First-principles data

| Formula | Space group | Case | Method | Remark | Result | experimental value |
|---|---|---|---|---|---|---|
| MoS2 | - | 2D form, double layer, interlayer rotation 180°, S at the Mo top site | vdW-DF-cx | - | CBM depth below vacuum 4.23 eV | - |
| CsVBr3 | P63/mmc | - | PET-OMat-S+D3(BJ) (machine-learned potential) | not the ground state | E_f -1.48 eV per atom | - |
| TaNbCN | P3m1 | 2/2 superlattice | SevenNet-0 (machine-learned potential) | - | cell volume per atom 11.2 Å^3/atom | - |
| Hf4CN3 | C2/m | - | PET-OMAD-S (machine-learned potential) | - | E_f -1.76 eV per atom | - |
| MgCdZn2S4 | P3m1 | 2 + 2 superlattice | DFT-PBE | doubtful: it includes the strain energy of another functional's geometry | E_f -0.88 eV per atom | - |
| Cs2Pb2Br3Cl3 | R-3m | 1/1 superlattice | DFT-PBEsol | - | cell volume per atom 37.8 Å^3/atom | - |
| HfZrGeSiO8 | P2 | 2 + 2 superlattice | MACE-MPA-0 (machine-learned potential) | - | cell volume per atom 10.4 Å^3/atom | - |
| In2PAs | P-4m2 | - | PET-OMAD-S (machine-learned potential) | - | bulk elastic modulus 59 GPa | - |
| IrCu3 | R-3m | - | DFT-PBE | - | E_f 0.06 eV per atom | - |
| BiSbSTe2 | - | 2D form, bilayer, 0° twist, Te atop Sb | r2SCAN+D3(BJ) | doubtful | IP 6.20 eV | - |
| Mg2CdAs2 | P-4m2 | - | MACE-MPA-0 (machine-learned potential) | - | cell volume per atom 22.2 Å^3/atom | - |
| Zn4TeSSe2 | P3m1 | 1/1 superlattice | r2SCAN+D3(BJ) | doubtful: it includes the strain energy of another functional's geometry | E_f -0.77 eV per atom | - |
| CoNiSi2Ge2 | R-3m | 2/2 superlattice | DFT-PBEsol | - | density ρ 6.438 g cm⁻³; mean nearest-neighbour distance 2.340 Å; lattice parameter a 3.864 Å; lattice parameter c 19.09 Å; average nearest-neighbor distance around Si (CN = 4) 2.374 Å; average nearest-neighbor distance around Ge (CN = 4) 2.374 Å | - |
| PbSb2Te4 | - | 2D form, bilayer, parallel stacking, Te over Te | rev-vdW-DF2 | - | calculated bandgap 0.60 eV | - |
| LaYAl2O6 | R32 | 1/1 superlattice | DFT-PBEsol | doubtful | electron band mass 1.25 m₀ | - |
| PdSnTe2 | P21/m | - | DFT-PBEsol | - | density ρ 7.381 g cm⁻³; mean nearest-neighbour distance 2.685 Å; lattice parameter a 6.883 Å; lattice constant b 4.450 Å; lattice parameter c 7.314 Å; β (conventional cell) 105.3 ° | - |
| Mn2Cu2Cd2AlIn | P4mm | 2 + 2 superlattice | DFT (LDA) | doubtful: differences from other cells or methods may come from unequal k-meshes, smearings or other settings | total magnetic moment per atom 0.69 μ_B/atom | - |
| WSe2 | - | 2D form, bilayer, 180° twist, Se above a hollow site | rev-vdW-DF2 | - | calculated smallest direct gap 1.608 eV | - |
| α-SnS | Pnma | - | vdW-DF-cx | - | calculated bandgap 0.79 eV | band gap = 1.05 eV (alpha-SnS, orthorhombic Pnma) |
| In2AlGaP2As2 | Pm | 1/1 superlattice | DFT (LDA) | - | electron band mass 0.06 m₀ | - |
| CuAuAgIn | P4/mmm | 1/1 superlattice | DFT-r2SCAN | - | calculated bandgap 0.00 eV | - |
| Bi2Se3 | - | 2D form | PBE+D3 | - | E_f -0.34 eV per atom | - |
| Al2SeS | - | 2D form, double layer, interlayer rotation 180°, Se at the S top site | r2SCAN+D4 | - | CBM depth below vacuum 4.01 eV | - |
| InGaSeS | P21 | 2 + 2 superlattice | DFT-r2SCAN | doubtful: the k-points may have missed a band edge, or a crossing of bands | electron band mass 0.29 m₀ | - |